Task: estimate the r2SCAN result for cubic LiCu2F4 in Fd-3m.
Answer: E_f -2.0 eV per atom

Task: estimate the r2SCAN+rVV10 result for trigonal NbMo3Se2Te6 in P3m1.
Answer: E_f -0.5 eV per atom

Q: What does rev-vdW-DF2 give for rhombohedral Ba2N (dibarium nitride) in R-3m?
A: The E_f is -0.6 eV per atom.

Task: estimate the LDA result for Na2InBiI6 in R3.
Answer: E_f -1.3 eV per atom

Task: estimate the MACE-MPA-0 (machine-learned potential) result for hexagonal Mo2Fe3Co in P63/mmc.
Answer: E_f 0.0 eV per atom

Q: What does PET-MAD-S 1.6 (machine-learned potential) give for cubic TaCu in Pm-3m?
A: The E_f is 0.3 eV per atom.

Task: estimate the PBEsol result for tetragonal GeS2 (germanium(IV) sulfide) in P41212.
Answer: E_f -0.3 eV per atom
In experiments on GeS2 (P21/c), the formation enthalpy is -125 kJ/mol (at 298 K, by fluorine bomb calorimetry).

Task: estimate the r2SCAN result for Pb2Cd2SnSe5 in R3m (R3m order with 12% unlike pairs).
Answer: E_f -0.6 eV per atom